r2SCAN, at 300 K with vibrations gives La3Se4 in I-43d a V(300 K) from r2SCAN with phonon contributions of 27.37 Å³/atom. Measurements on La3Se4 (I-43d) find a volume of 26.45 Å³/atom (diffraction).
r2SCAN, at 300 K with vibrations gives YCoC in P4/mmm a V(300 K) from r2SCAN with phonon contributions of 15.47 Å³/atom.
r2SCAN, at 300 K with vibrations predicts that chalcopyrite CdSiAs2 has a V(300 K) from r2SCAN with phonon contributions of 24.11 Å³/atom.
r2SCAN, at 300 K with vibrations gives tetragonal Pt2TiO6 in P42/mnm, #136 a V(300 K) from r2SCAN with phonon contributions of 10.83 Å³/atom.
r2SCAN, at 300 K with vibrations gives calcite-type ScBO3 in R-3c a V(300 K) from r2SCAN with phonon contributions of 10.12 Å³/atom. When it is measured, the volume is 9.93 Å³/atom (diffraction).
r2SCAN, at 300 K with vibrations gives cubic Tb4MgGa6Al6 in Im-3m, #229 a V(300 K) from r2SCAN with phonon contributions of 19.61 Å³/atom.
r2SCAN+rVV10, at 300 K with vibrations predicts that hexagonal Sb2Te in P-3m1 has a V(300 K) from r2SCAN with phonon contributions of 32.23 Å³/atom.
r2SCAN, at 300 K with vibrations gives Co5Te8 in P-3m1 a V(300 K) from r2SCAN with phonon contributions of 21.88 Å³/atom.
r2SCAN, at 300 K with vibrations gives rhombohedral KErO2 in R-3m, #166 a V(300 K) from r2SCAN with phonon contributions of 15.76 Å³/atom. Experimentally, it has a volume of 15.78 Å³/atom (diffraction).
r2SCAN, at 300 K with vibrations predicts that monoclinic AlSbO4 in P2/c, #13 has a V(300 K) from r2SCAN with phonon contributions of 10.09 Å³/atom.
r2SCAN, at 300 K with vibrations predicts that rhombohedral MgAl2O4 in R-3, #148 has a V(300 K) from r2SCAN with phonon contributions of 12.21 Å³/atom. When MgAl2O4 (Fd-3m) is measured, the volume is 9.42 Å³/atom (diffraction).
r2SCAN, at 300 K with vibrations predicts that GaSbO4 in I41md has a V(300 K) from r2SCAN with phonon contributions of 10.85 Å³/atom.
r2SCAN, at 300 K with vibrations gives zinc blende CdS a V(300 K) from r2SCAN with phonon contributions of 25.51 Å³/atom. Measurements on it find a volume of 24.81 Å³/atom (diffraction).
r2SCAN, at 300 K with vibrations gives ZrSn2O6 in Cmmm a V(300 K) from r2SCAN with phonon contributions of 12.46 Å³/atom.
r2SCAN, at 300 K with vibrations gives rhombohedral LaAgO2 in R-3m, #166 a V(300 K) from r2SCAN with phonon contributions of 19.54 Å³/atom.
r2SCAN, at 300 K with vibrations predicts that Th6Mn23-type Zr6Fe23 in Fm-3m has a V(300 K) from r2SCAN with phonon contributions of 14.12 Å³/atom. In the lab, it shows a volume of 13.77 Å³/atom (diffraction).
r2SCAN, at 300 K with vibrations predicts that orthorhombic MnCo2B4 in Immm, #71 has a V(300 K) from r2SCAN with phonon contributions of 7.76 Å³/atom.
r2SCAN, at 300 K with vibrations gives rhombohedral Li4IrGa2 in R-3m, #166 a V(300 K) from r2SCAN with phonon contributions of 15.03 Å³/atom.
r2SCAN, at 300 K with vibrations gives rhombohedral Li3Ag2F4 in R-3m, #166 a V(300 K) from r2SCAN with phonon contributions of 10.61 Å³/atom.
r2SCAN, at 300 K with vibrations predicts that tetragonal HfTaNi in P4/mbm, #127 has a V(300 K) from r2SCAN with phonon contributions of 16.57 Å³/atom.
r2SCAN, at 300 K with vibrations predicts that β-FeB has a V(300 K) from r2SCAN with phonon contributions of 8.23 Å³/atom. In the lab, it shows a volume of 8.23 Å³/atom (300 K, diffraction).
r2SCAN, at 300 K with vibrations gives zircon-type ScAsO4 in I41/amd, #141 a V(300 K) from r2SCAN with phonon contributions of 11.64 Å³/atom.
r2SCAN, at 300 K with vibrations gives tetragonal Ni3CuGe6 in I4/mmm, #139 a V(300 K) from r2SCAN with phonon contributions of 14.93 Å³/atom.
r2SCAN, at 300 K with vibrations predicts that triclinic LaCuW2O8 in P-1, #2 has a V(300 K) from r2SCAN with phonon contributions of 13.71 Å³/atom. In the lab, it shows a volume of 13.50 Å³/atom (diffraction).